DFT results

## brownmillerite-type Sr2Fe2O5 (space group Ima2)
r2SCAN+U results
mean atomic volume: 13.6 Å³ per atom
experiment: volume 13.57 Å³/atom (diffraction)

## Pd3BeZn2 (space group P4/mmm)
DFT-PBEsol results
mean atomic volume: 12.8 Å³ per atom

## TeSe2 (space group C2)
DFT (r2SCAN) results
mean atomic volume: 31.0 Å³ per atom

## GdAuO3 (space group Pnma)
DFT (r2SCAN) results
mean atomic volume: 13.6 Å³ per atom